Al₃Ga₅SSe₇ in No. 156, at 2 GPa by HSE06+D3 => calculated direct gap E_g,dir 1.848 eV, hole eff. mass (directional harmonic avg.) 0.457 m_0
SrCF in C2/m by HSE06 => calculated direct gap E_g,dir 5.206 eV, G_VRH 17.70 GPa, Young's modulus (Voigt–Reuss–Hill average) 47.95 GPa, Poisson's ratio from the Hill-averaged bulk and shear moduli 0.355, polycrystalline P-wave velocity 4.626 km/s, shear sound speed (polycrystalline) 2.194 km/s
alpha-cristobalite GeO2 in P41212, -1% uniaxial strain along [100] by DD-RSH-CAM => calculated direct gap E_g,dir 8.249 eV [measured: unstrained GeO2 (rutile, P42/mnm): band gap 4.6 eV]
GeSc₂Te₄ in No. 119 by LDA (remark: doubtful: the gap is so narrow that the bands may be crossed or inverted) => calculated direct gap E_g,dir 0.107 eV
SrBr2 in R-3m by PBE0 => calculated direct gap E_g,dir 6.161 eV
Hg₂MgTe₄Zn in No. 25, -1% uniaxial strain along [001] by B3LYP => calculated direct gap E_g,dir 1.414 eV
Mg₈SSe₇ in No. 156 by HSE06 => calculated direct gap E_g,dir 3.718 eV, hole eff. mass (directional harmonic avg.) 0.740 m_0
Pb3CdSe2Te2 in R-3m, -0.75% biaxial strain in the (11-20) plane by HSE06 => calculated direct gap E_g,dir 1.199 eV
AlB₃N₄ in No. 8 by HSE06 => calculated direct gap E_g,dir 4.360 eV, hole eff. mass (directional harmonic avg.) 1.442 m_0
keatite (silica) by DD-r2SCANH => calculated direct gap E_g,dir 10.26 eV [measured: SiO2 (P42/mnm): optical gap 8.75 eV (single crystal, 290 K, optical absorption threshold)]
As5P, sheet, +1.5% biaxial strain in its plane by LDA => calculated direct gap E_g,dir 0.297 eV
N₈Si₃Sn₃ in No. 5 by GW (G0W0 from r2SCAN) => calculated direct gap E_g,dir 3.009 eV
bromoform (CHBr₃) in No. 173, at 1.5 GPa by r2SCAN => calculated direct gap E_g,dir 3.969 eV
Br₃CdIn in No. 62, on the lattice of MgInBr3 by r2SCAN+rVV10 => calculated direct gap E_g,dir 2.452 eV
GaSSeTl in No. 186, +3.6% uniaxial strain along [11-20], other dimensions held by HSE06+D3 => calculated direct gap E_g,dir 0.798 eV, E_strain 7.445 meV/atom, tension-positive uniaxial stress 2.537 GPa
BiF₆LiRb₂ in No. 225 by DD-RSH-CAM => calculated direct gap E_g,dir 9.536 eV
BaGe2O3 in C2/c, at 2 GPa by HSE06 => calculated direct gap E_g,dir 2.724 eV, median ħω of optical transitions 6.839 eV
CdHg₃Se₂Te₂ in No. 160, on the lattice of Hg3ZnSe2Te2 by SCAN0 => calculated direct gap E_g,dir 0.567 eV
HgMg4Se2Te3 in R3m by GW (G0W0 from r2SCAN) => calculated direct gap E_g,dir 1.827 eV
O₄Pb₂Sn in No. 26 by r2SCAN => calculated direct gap E_g,dir 0.778 eV
ScIn2AlN4 in I4/mmm by CAM-B3LYP => calculated direct gap E_g,dir 5.536 eV
corundum-type Mg4Ta2O9 in P-3c1, at 6 GPa by MS1 => calculated direct gap E_g,dir 4.733 eV
Al₇As₂Sb₅ in No. 160, at 1.5 GPa by HSE06 => calculated direct gap E_g,dir 1.221 eV
tetradymite-type Bi2Te2Se in R-3m, -1.5% uniaxial strain along [1-100] by DD-r2SCANH => calculated direct gap E_g,dir 0.701 eV [measured: unstrained Bi2Te2Se (R-3m): band gap 0.3 eV]